Computed values

Within r²SCAN+U, Ag4Fe3O7 [R-3] is found to have a density of 6.63 g/cm³.
Within DFT (PBE), MgAg2Zn [Fm-3m, cubic] is found to have a volume of 17.1 Å³ per atom. Measurements on MgAg2Zn (Fm-3m) find a volume of 16.78 Å³/atom (diffraction).
Within DFT (PBE), CaYb2WO6 [P21/c] is found to have an energy of formation of -2.78 eV per atom.
Within r²SCAN+U+rVV10, WF3 [Pm-3m, cubic] is found to have a computed band gap of 3.50 eV.
Within DFT (PBE), CsTaN2 [Pnma, orthorhombic] is found to have a net moment of 0.00 μB per atom.
Within r²SCAN+U, Rb4Ni3PtF12 [P4/mmm, tetragonal] is found to have an energy of formation of -2.43 eV per atom.
Within r2SCAN meta-GGA, PaHfSe4 [P2/m, monoclinic] (remark: the magnetic order is undecided) is found to have a largest atomic moment of 0.76 μB, a magnetisation of 0.07 T, a size of the spin polarisation at Fermi level of 92 % and a lead of parallel spins over the best other order of 0.0 meV per magnetic atom.
Within r2SCAN meta-GGA, Sr2LaOsO6 [P-1, triclinic] is found to have a net moment of 0.00 μB per atom.
Within r2SCAN meta-GGA, LaMnSiO [P4/nmm, tetragonal] is found to have an energy of formation of -1.77 eV per atom.
Within r2SCAN meta-GGA, Co5Pt [P4/mmm, tetragonal] is found to have a density of 11.57 g/cm³, an energy above competing phases of 53 meV/atom, a cohesive energy of 4.91 eV/atom and a states at Fermi level of 0.79 per eV per atom.
Ru2HfGe [Fm-3m, cubic] was studied in DFT (PBE), where its energy of formation equals -0.61 eV per atom.
Within r²SCAN+U, CeCr3Re4O12 [Im-3] (remark: the magnetic order is undecided) is found to have a largest atomic moment of 3.10 μB, a magnetisation of 0.25 T, a size of the spin polarisation at Fermi level of 1 % and a lead of parallel spins over the best other order of -87.3 meV per magnetic atom.
Within HSE06 hybrid DFT, monoclinic Ag2CO3 is found to have a computed least direct gap of 2.66 eV.
MnSb2O6 [P321] was studied in r²SCAN+U, where its largest atomic moment equals 4.23 μB, its magnetisation equals 0.00 T and its lead of parallel spins over the best other order equals -5 meV per magnetic atom. In the lab, it shows an ordered moment of 4.6 μB (for Mn, at 2.6 K, by neutron diffraction, on a powder) and a saturation moment per atom of 0.5444 μB (trigonal chiral layered, powder, in a saturating field, 2.4 K, pulsed-field magnetisation).
KNi2GeP [Cm, monoclinic] was studied in r2SCAN meta-GGA, where its energy of formation equals -0.42 eV per atom.
Within r²SCAN+rVV10, KF2 [I4/mmm, tetragonal] is found to have a volume of 16.8 Å³ per atom.
Within r2SCAN meta-GGA, TlCd2GaTe4 [Ama2, orthorhombic] is found to have a computed band gap of 1.79 eV.
Mn2O(SO4) [I41/amd, tetragonal] was studied in r²SCAN+U, where its largest atomic moment equals 4.15 μB, its magnetisation equals 0.00 T and its lead of parallel spins over the best other order equals -64.2 meV per magnetic atom.
CaEuNH [R-3m, rhombohedral] was studied in DFT (PBEsol), where its energy to lift an f electron into the empty bands, in the Hubbard-I limit equals 0.4 eV.
BaPbTeO6 [P6322] was studied in r2SCAN meta-GGA, where its energy of formation equals -1.65 eV per atom.
triclinic TlSbS2 was studied in r²SCAN+rVV10, where its energy of formation equals -0.42 eV per atom.
Ba2Cu2USe5 [C2/m, monoclinic] was studied in r²SCAN+rVV10, where its density equals 6.66 g/cm³ and its cohesive energy equals 4.78 eV/atom.
Within r²SCAN+U, Na5Fe4O9 [P-3m1] is found to have a volume of 10.8 Å³ per atom.
Within r2SCAN meta-GGA, PtSbF8 [P-1, triclinic] (remark: the magnetic order is undecided) is found to have a net moment of 0.10 μB per atom.